Calculated properties

In4AlP5 (R3m) was studied in HSEsol, where its computed electronic band gap equals 1.48 eV. In experiments on Al0.2In0.8P (P63mc), the band gap is 1.8 eV (nanostructure, 300 K, broad cathodoluminescence peak assigned to the shell).